At the PBEsol level, filled skutterudite LaOs₄P₁₂ [Im3̄] shows a lattice parameter a of 8.072 Å. Measurements on LaOs4P12 (Im-3) find a = 8.084 Å (powder).
At the PBEsol level, a Cl substitutional on O (site 3 of 8) in Hf₂O₈TiV [Pm] (1 out of 16) shows a lattice parameter a of 6.225 Å, a b of 3.859 Å, a c-axis length of 9.024 Å, an avg. dopant–NN distance of 2.480 Å and a volume change per atom of -1.187 %.
According to PBE, P substituting for S in zinc-blende ZnS [F-43m] (12.5% P) has a lattice parameter a of 5.444 Å, an avg. dopant–NN distance (4 neighbors) of 2.327 Å and a volume change per atom of 0.225 %.
According to PBEsol, HfCoNiSi2 [I-4m2] has a lattice parameter a of 3.688 Å and a c-axis length of 9.629 Å.
According to PBEsol, a Cl substitutional on O in MnO₆P₂ [P3̄1m] (1 out of 18) has a lattice parameter a of 4.564 Å, a c-axis length of 4.808 Å, an avg. dopant–NN distance (2 neighbors) of 2.231 Å and a volume change per atom of 5.559 %.
At the PBEsol level, Al₂As₃Ga [Cc] shows a lattice parameter a of 6.965 Å, a b of 12.06 Å and a c-axis length of 6.965 Å.
At the r2SCAN level, CHf₂Si [Imm2] shows a lattice parameter a of 3.106 Å, a b of 7.550 Å and a c-axis length of 4.954 Å.
According to PBE+D3(BJ), NbS₂Se₂W [P6̄m2] has a lattice parameter a of 3.274 Å and a c-axis length of 12.39 Å.
At the r2SCAN level, Cr substituting for Mo in WMo2C3 [P-6m2] (1 in 8) shows a lattice parameter a of 2.902 Å, a c-axis length of 8.436 Å, an avg. dopant–NN distance (6 neighbors) of 2.151 Å and a volume change per atom of -1.474 %.
According to PBEsol, Al₄NiPt₃ [R3] (-0.5% in-plane biaxial strain, (0001)-oriented (pseudocubic {111})) has a lattice parameter a of 6.772 Å and a c-axis length of 8.353 Å.
According to r2SCAN, an As substitutional on Si (site 1 of 4) in Si₄TaTi [C2] (1 out of 20) has a lattice parameter a of 3.541 Å, a b of 13.88 Å, a c-axis length of 3.565 Å, an avg. dopant–NN distance (8 neighbors) of 2.665 Å and a volume change per atom of 1.002 %.
According to PBE, a sheet of Sb₂Te₃ has a lattice parameter a of 4.309 Å and a geometric thickness (center to center of the outermost atoms) of 7.423 Å.